{"compound": "Zn2P2O7", "space_group": "P21/c", "method": "DFT (PBEsol)", "volume per atom [Å³ per atom]": 11.0, "observed": "Zn2P2O7 (C2/c): volume = 10.96 Å³/atom (diffraction)"}